Calculated properties

Within r²SCAN+rVV10, LaSr₂O₃ (R3̄m, rhombohedral) is found to have a bulk modulus of 75 GPa. Within r²SCAN+rVV10, CdI (P63/mmc) is found to have a formation enthalpy of -0.48 eV/atom. Mg₅CuO₆ (C2, monoclinic) was studied in r²SCAN+U, where its mass density equals 4.16 g/cm^3 and its energy above the convex hull of competing phases equals 16 meV per atom. MnNi₃O₆ (R3, rhombohedral) was studied in r²SCANh, where its V/N equals 9.1 Å^3/atom. TaScB₄ (Immm, orthorhombic) was studied in r2SCAN meta-GGA, where its net spin moment equals 0.00 μB/atom. Within DD-r²SCANH with spin-orbit coupling, AuCs₃Si₄ (Pmmn, orthorhombic) is found to have a smallest vertical gap relative to the band gap E_g, both from DD-r2SCANH of 0.13 eV. Ag₉Ti₄C₃ (R3̄m, rhombohedral) was studied in GGA-PBEsol, where its V/N equals 14.5 Å^3/atom. Within linear response in r²SCAN, Al₂Pd (Fm3̄m, cubic) (spin-orbit: if heavy) is found to have an EPC constant λ (r2SCAN, SOC-corrected where applicable) of 0.42. Within r²SCAN+rVV10, wurtzite HgTe (P63mc) is found to have a bulk modulus of 43 GPa. In experiments on HgTe (F-43m), the bulk modulus is 42.3 GPa. Ga2SbP (I-42d) (temperature: 600, bands: hse06, carriers: electrons, doping: 19) was studied in r²SCAN's bands fitted to HSE06's (with spin-orbit coupling), where its HSE06 band gap of the underlying bands, including spin–orbit coupling equals 1.54 eV. MoNbCN (Pmm2, orthorhombic) was studied in phonons alone in r²SCAN, at 300 K, where its electron mean free path at 300 K equals 26.6 nm. CrMg₄S₅ (Cc, monoclinic) was studied in r2SCAN meta-GGA, where its calculated bandgap energy equals 0.49 eV. Pd₃As₂Se₈ (P3̄m1, trigonal) was studied in r²SCAN+rVV10, where its V/N equals 26.5 Å^3/atom. FeMn₂CsO₆ (C2/m, monoclinic) was studied in r²SCAN+U (remark: the magnetic order is undecided), where its net spin moment equals 0.10 μB/atom. Within r²SCAN+U, Nb₂CrMg₂O₈ (P1̄, triclinic) is found to have a largest atomic magnetic moment of 3.02 μB, a magnetic polarization J of 0.00 T and a magnetic energy difference ΔE = E_other − E_FM (lowest-energy other order) of -21.8 meV per magnetic atom. GaCaBaNaS₄ (I4̄, tetragonal) was studied in r2SCAN meta-GGA, where its formation enthalpy equals -1.71 eV/atom. Within r2SCAN meta-GGA, the (10-12) surface of Ca2Rh3In (P63/mmc) is found to have a specific surface energy of 1.12 J/m2. Within r2SCAN meta-GGA, LiGe (I4₁/amd, tetragonal) is found to have a bandwidth of hyperbolic dispersion of 0.00 eV, a metric chroma (C*) of 0.0, a CIE 1976 lightness (L*) of 81, an a* of 0.00, a color coordinate b* of 0.0 and a minimum ħω_p over polarizations of 5.46 eV. VLi₆Se₄Br₃ (R3, rhombohedral) was studied in r2SCAN meta-GGA, where its mass density equals 3.15 g/cm^3, its energy above the convex hull of competing phases equals 31 meV per atom and its cohesive energy E_c equals 3.38 eV/atom. Within harmonic phonons (r²SCAN+U, with PBEsol+U's Born charges), NiLiAsO₄ (P4₁22, tetragonal) is found to have a softest zone-centre optic mode frequency (r²SCAN+U, negative when imaginary) of 140 1/cm, a r2SCAN+U wavenumber of the highest optical mode at Γ excluding the non-analytical term of 834 1/cm, a lowest phonon frequency at cell-doubling wave vectors (r2SCAN+U, negative if imaginary) of 82 1/cm, a frequency of the most unstable phonon mode from r²SCAN+U (negative, or 0 if all modes are stable) of 0 1/cm, a maximum phonon frequency ω_max calculated with r²SCAN+U of 879 1/cm and an average vibrational frequency from r2SCAN with a Hubbard U correction of 406 1/cm. CuAlTeSe (Cc) (carriers: electrons) was studied in full matrix elements in PBEsol, on HSE06's bands, where its μ_e from full e–ph matrix elements equals 1700 cm²/(V s). Within HSE06 hybrid DFT, PtBa (Fm3̄m, cubic) is found to have a V/N of 33.1 Å^3/atom. As measured, PtBa (P63/mmc) has a volume of 30.01 Å³/atom (293 K, diffraction). Within DD-r²SCANH with spin-orbit coupling, Cs2RbGaOS2 (P21/c) is found to have a smallest vertical gap relative to the band gap E_g, both from DD-r2SCANH of 0.08 eV. BiAl₄Sb₃ (R3m, rhombohedral) was studied in r2SCAN meta-GGA, where its formation enthalpy equals -0.20 eV/atom.